DFT results

Task: estimate the PBE result for AlCGaO [P63mc, #186].
Answer: mean electron effective mass 0.23 m_e

Q: What does LAK give for PbHg5S3Se3 [Cm] (remark: doubtful: it includes the strain energy of another functional's geometry)?
A: The formation energy is -0.12 eV/atom.

Q: What does LDA give for YInAl2N4 [Pmm2]?
A: The mean electron effective mass is 0.30 m_e.

Q: What does PBE give for AgI [F-43m, #216] ((001) in-plane biaxial strain of -3%)?
A: The density is 5.441 g/cm³, the mean distance to the nearest neighbour is 2.859 Å, the shortest distance from I to its first shell of neighbours is 2.859 Å, the longest distance from I to its first shell of neighbours is 2.859 Å and the strain normal to the (001) plane is 4.607 %.
In experiments on unstrained AgI (miersite, zincblende, F-43m), the density is 5.68 g/cm³.

Q: What does MACE-MPA-0+D3(BJ) (machine-learned potential) give for PbSiO3 [Cmcm]?
A: The volume is 11.4 Å³/atom.
In experiments on PbSiO3 (P2/c), the volume is 14.79 Å³/atom (diffraction).

Task: estimate the LDA result for NiAs-type PtSn [P63/mmc] (-3% uniaxial strain along [11-20]).
Answer: calculated band gap 0.00 eV
In the lab, unstrained PtSn (B8_1, P63/mmc) shows a band gap of 0 eV (a metal, no gap).

Q: What does GW (G₀W₀@PBE) give for LaO3Y [P3m1, #156]?
A: The calculated band gap is 5.69 eV.

Q: What does PBEsol give for ordered Ge0.75Si0.25 [P-4m2, #115]?
A: The elastic constant C33 is 127.1 GPa, the elastic constant C44 is 64.11 GPa, the Poisson's ratio (Hill average) is 0.217, the Vickers hardness (empirical estimate) is 7.935 GPa, the longitudinal speed of sound in a polycrystal is 5.622 km/s and the transverse speed of sound in a polycrystal is 3.379 km/s.

Task: estimate the r²SCAN result for As2Fe2O7Rb2 [Imm2, #44].
Answer: net magnetic moment 0.00 μB/atom

Task: estimate the PBEsol result for wurtzite AlN [P63mc, #186].
Answer: shear modulus (Hill average) 117.5 GPa, Young's modulus (Hill average) 295.3 GPa, elastic constant C11 378.0 GPa, elastic constant C12 139.0 GPa and elastic constant C13 109.4 GPa
In experiments on it, the shear modulus is 131 GPa (ceramic, average over several tests, plate impact tests), the Young's modulus is 350 GPa (hexagonal, ceramic, approximate), the C11 is 410.5 GPa (single crystal, ultrasonic pulse-echo), the C12 is 140 GPa (wurtzite, 300 K) and the C13 is 99 GPa.

Q: What does PET-MAD-S 1.6 (machine-learned potential) give for Br3CaNa [Pm-3m, #221]?
A: The volume is 35.8 Å³/atom.

Task: estimate the PBE+D3(BJ) result for rock-salt LiBr [Fm-3m] (at 1 GPa).
Answer: mean electron effective mass 0.35 m_e

Task: estimate the PBE0@PBE result for Ga2O3 [R-3, #148] (uniaxially strained by +2.4% along [0001]).
Answer: calculated smallest direct gap 5.237 eV
Measurements on unstrained Ga2O3 (β, C2/m) find a smallest direct gap of 4.9 eV (ARPES).

Q: What does PBE give for Li3Ta2NbO9 [P-3m1]?
A: The mean electron effective mass is 0.42 m_e.

Task: estimate the PBEsol result for Fe2MnNi5Pd4 [Pmm2, #25].
Answer: lattice constant a 3.670 Å, lattice constant b 3.690 Å, lattice constant c 10.87 Å, density 9.993 g/cm³ and mean distance to the nearest neighbour 2.529 Å

Q: What does r²SCAN give for cadmoselite (CdSe)?
A: The volume is 28.9 Å³/atom.
In experiments on it, the volume is 28.05 Å³/atom (diffraction).

Q: What does rVV10 give for Re3Se2Te6W [P3m1, #156]?
A: The density is 9.025 g/cm³, the mean distance to the nearest neighbour is 2.688 Å, the lattice constant a is 3.616 Å, the lattice constant c is 27.07 Å and the mean distance from the Re site to its 6 nearest neighbours is 2.702 Å.

Task: estimate the HSE06@PBE result for ordered Ga0.75Al0.25N [Pm, #6] ((001) in-plane biaxial strain of -2%).
Answer: calculated smallest direct gap 3.910 eV
In experiments on Ga0.75Al0.25N (alloy, P63mc), the band gap is 3.95 eV (film, 106 nm, 300 K, spectroscopic ellipsometry).

Q: What does PBEsol give for TaTi2 [P3m1, #156]?
A: The calculated band gap is 0.00 eV.

Q: What does GLLB-SC give for Cd2ZnCl6 [P-3m1] (+4.5% uniaxial strain along [11-20])?
A: The mean electron effective mass is 0.43 m_e.

Task: estimate the LDA result for AsAu3S3 [R3c, #161].
Answer: lowest optical phonon at the zone centre (negative if imaginary) 33.12 cm⁻¹

Task: estimate the MACE-MPA-0 (machine-learned potential) result for ordered W0.5Mo0.5Al5 [P312, #149].
Answer: volume 15.1 Å³/atom

Task: estimate the PBE+D3(BJ) result for ordered GaSe0.75S0.25 [P3m1, #156] ((0001) in-plane biaxial strain of +1%).
Answer: volume 24.1 Å³/atom

Task: estimate the revPBE result for Al2HfO6Pb [Imm2, #44].
Answer: mean electron effective mass 1.16 m_e